Computed values

With DFT-PBEsol, we obtain for the Ge_In defect in hexagonal gadolinium indate (1 in 6) a unit-cell edge length a of 6.302 Å, a lattice constant c of 12.24 Å, an average nearest-neighbor distance at the 5-coordinate dopant site of 1.899 Å and a change in cell volume per atom of -1.451 %.
With DFT-HSE06, we obtain for TiC2O6 (P21/c) a unit-cell edge length a of 4.746 Å, a cell parameter along the b axis of 7.956 Å and a lattice constant c of 6.907 Å.
Calculations on Hf4TiC5 (I4/m) with DFT-r2SCAN yield a unit-cell edge length a of 7.247 Å and a lattice constant c of 4.594 Å.
Calculations on Mn substituting for Cu in Zr2Cu2Si2AsP (P4mm) (1 in 8) with DFT-PBEsol yield a unit-cell edge length a of 3.601 Å, a lattice constant c of 9.416 Å, an average nearest-neighbor distance at the 8-coordinate dopant site of 2.491 Å and a change in cell volume per atom of 0.022 %.
With DFT-r2SCAN, we obtain for the Sn_In defect in D022 Pd3In (1 in 8) a unit-cell edge length a of 4.125 Å, a lattice constant c of 7.517 Å, an average nearest-neighbor distance at the 12-coordinate dopant site of 2.829 Å and a change in cell volume per atom of 0.011 %.
Calculations on ordered In0.5Al0.5N (Pna21) with DFT-HSE06 yield a unit-cell edge length a of 5.708 Å, a cell parameter along the b axis of 6.632 Å, a lattice constant c of 5.347 Å, a density ρ of 5.572 g cm⁻³, an avg. NN distance r_NN of 1.951 Å and a shortest interatomic contact of 1.881 Å.
With DFT-r2SCAN, we obtain for the Ta_Zr defect in NaZr2AsTe2 (R-3m) (1 in 8) a unit-cell edge length a of 4.021 Å, a lattice constant c of 32.23 Å, an average nearest-neighbor distance at the 6-coordinate dopant site of 2.794 Å and a change in cell volume per atom of -0.826 %.
With DFT-r2SCAN, we obtain for the Rh_Pb defect in rock-salt lead monotelluride (Fm-3m) (1 in 16) a unit-cell edge length a of 6.489 Å, an average nearest-neighbor distance at the 6-coordinate dopant site of 2.831 Å and a change in cell volume per atom of -2.157 %.
With DFT-r2SCAN, we obtain for Pd3Ge (Pnma) a unit-cell edge length a of 5.786 Å, a cell parameter along the b axis of 7.744 Å, a lattice constant c of 5.412 Å, a density ρ of 10.73 g cm⁻³, an avg. NN distance r_NN of 2.438 Å and a shortest interatomic contact of 2.438 Å.
Calculations on Ca4La2As3O2 (I4/mmm) with DFT-r2SCAN yield a unit-cell edge length a of 4.561 Å, a lattice constant c of 24.45 Å, a density ρ of 4.538 g cm⁻³, an avg. NN distance r_NN of 2.553 Å and a shortest interatomic contact of 2.325 Å.
With DFT-r2SCAN, we obtain for the Ca_In defect in thortveitite-type indium digermanate (C2/m) (1 in 6) a unit-cell edge length a of 6.659 Å, a cell parameter along the b axis of 8.965 Å, a lattice constant c of 4.948 Å, an average nearest-neighbor distance at the 6-coordinate dopant site of 2.379 Å and a change in cell volume per atom of 1.137 %.
With DFT-r2SCAN, we obtain for ScHf2Pt9 (P4/mmm) a unit-cell edge length a of 3.997 Å and a lattice constant c of 11.98 Å.
With DFT-r2SCAN, we obtain for the Cr_Mo defect in NbMoGe4 (C2/m) (1 in 6) a unit-cell edge length a of 8.985 Å, a cell parameter along the b axis of 3.338 Å, a lattice constant c of 6.700 Å, an average nearest-neighbor distance at the 10-coordinate dopant site of 2.698 Å and a change in cell volume per atom of -0.617 %.
With DFT-r2SCAN, we obtain for Hf6ZrTi2 (P6/mmm) a unit-cell edge length a of 4.904 Å, a lattice constant c of 9.173 Å, a density ρ of 10.93 g cm⁻³, an avg. NN distance r_NN of 2.893 Å and a shortest interatomic contact of 2.831 Å.
Calculations on the Sn_In defect in Sc3AuIn2 (P4/mmm) (1 in 8) with DFT-r2SCAN yield a unit-cell edge length a of 3.356 Å, a lattice constant c of 11.40 Å, an average nearest-neighbor distance at the 14-coordinate dopant site of 3.290 Å and a change in cell volume per atom of 0.071 %.
Calculations on ThCuAsO (P4/nmm) with DFT-r2SCAN yield a unit-cell edge length a of 3.964 Å, a lattice constant c of 8.466 Å, a density ρ of 9.648 g cm⁻³, an avg. NN distance r_NN of 2.442 Å and a shortest interatomic contact of 2.403 Å. Measurements on it find a = 3.961 Å.
Calculations on the Ge_Al defect in Ru2FeAl (P4/mmm) (1 in 8) with DFT-PBEsol yield a unit-cell edge length a of 4.157 Å, a lattice constant c of 2.956 Å, an average nearest-neighbor distance at the 8-coordinate dopant site of 2.535 Å and a change in cell volume per atom of 0.118 %.
With DFT-r2SCAN, we obtain for Rb substituting for K in a sheet of KOsOCl4 (1 in 4) a unit-cell edge length a of 3.693 Å, a cell parameter along the b axis of 7.378 Å, a height difference Δz between the highest and lowest atoms of 3.347 Å, an average nearest-neighbor distance at the 8-coordinate dopant site of 3.246 Å and a relative variation of the area per atom of 1.375 %.
Calculations on indium(II) telluride-II with DFT-r2SCAN yield a unit-cell edge length a of 6.231 Å. Measurements on InTe (Fm-3m) find a = 6.154 Å (NaCl type, metastable, retained from high pressure, X-ray powder diffraction).
Calculations on TiIrSi (Pnma) with DFT-r2SCAN yield a unit-cell edge length a of 6.256 Å, a cell parameter along the b axis of 3.851 Å and a lattice constant c of 7.200 Å.
With DFT-r2SCAN, we obtain for the Zn_Si defect in vanadium disilicide (P3212) (1 in 18) a unit-cell edge length a of 4.544 Å, a lattice constant c of 6.339 Å, an average nearest-neighbor distance at the 10-coordinate dopant site of 2.585 Å and a change in cell volume per atom of 0.811 %.
With DFT-r2SCAN, we obtain for CaMg11Pd (P-1) a unit-cell edge length a of 5.747 Å, a cell parameter along the b axis of 7.648 Å and a lattice constant c of 7.754 Å.
Calculations on Pd substituting for Au (4-fold site) in BaAu2GaSi (Cmme) (1 in 12) with DFT-r2SCAN yield a unit-cell edge length a of 6.447 Å, a cell parameter along the b axis of 6.463 Å, a lattice constant c of 10.47 Å, an average nearest-neighbor distance at the 4-coordinate dopant site of 2.563 Å and a change in cell volume per atom of -0.547 %.
Calculations on Zn substituting for Ag in PtAg3 (Pm-3m) (1 in 24) with DFT-r2SCAN yield a unit-cell edge length a of 4.043 Å, an average nearest-neighbor distance at the 12-coordinate dopant site of 2.824 Å and a change in cell volume per atom of -0.665 %.
With DFT-r2SCAN, we obtain for Hf4AuGaN2 (P-6m2) a unit-cell edge length a of 3.231 Å, a lattice constant c of 13.82 Å, a density ρ of 13.40 g cm⁻³, an avg. NN distance r_NN of 2.404 Å and a shortest interatomic contact of 2.236 Å.
With DFT-r2SCAN, we obtain for the La_Ba defect in beta-BaCu2S2 (1 in 5) a unit-cell edge length a of 3.851 Å, a lattice constant c of 12.59 Å, an average nearest-neighbor distance at the 8-coordinate dopant site of 3.183 Å and a change in cell volume per atom of -2.253 %.
With DFT-r2SCAN, we obtain for Rb2MgMnF6 (P4/mmm) (remark: not the ground state) a unit-cell edge length a of 5.858 Å and a lattice constant c of 4.152 Å.
With DFT-r2SCAN, we obtain for the Cl_S defect (site 1 of 4) in CsCr5S8 (C2/m) (12.5% Cl) (remark: not the ground state) a unit-cell edge length a of 18.30 Å, a cell parameter along the b axis of 3.524 Å, a lattice constant c of 8.881 Å, an average nearest-neighbor distance at the 4-coordinate dopant site of 2.586 Å and a change in cell volume per atom of 2.254 %.
Calculations on Mn2SnF6 (P-31m) with DFT-HSE06 yield a unit-cell edge length a of 5.590 Å, a lattice constant c of 5.089 Å, a density ρ of 4.130 g cm⁻³, an avg. NN distance r_NN of 2.161 Å and a shortest interatomic contact of 2.126 Å.
Calculations on Mg2TaPt3 (P4/mmm) with DFT-r2SCAN yield a unit-cell edge length a of 2.895 Å, a lattice constant c of 11.24 Å, a density ρ of 14.35 g cm⁻³, an avg. NN distance r_NN of 2.762 Å and a shortest interatomic contact of 2.724 Å.
With DFT-r2SCAN, we obtain for Fe substituting for Mn in Mn2V3O8 (C2/m) (1 in 4) a unit-cell edge length a of 10.50 Å, a cell parameter along the b axis of 5.782 Å, a lattice constant c of 4.835 Å, an average nearest-neighbor distance at the 6-coordinate dopant site of 2.120 Å and a change in cell volume per atom of -0.759 %.
Calculations on Lu substituting for Y (12-fold site) in Y4O (Pm-3m) (1 in 32) with DFT-r2SCAN yield a unit-cell edge length a of 4.961 Å, an average nearest-neighbor distance at the 12-coordinate dopant site of 3.494 Å and a change in cell volume per atom of -0.297 %.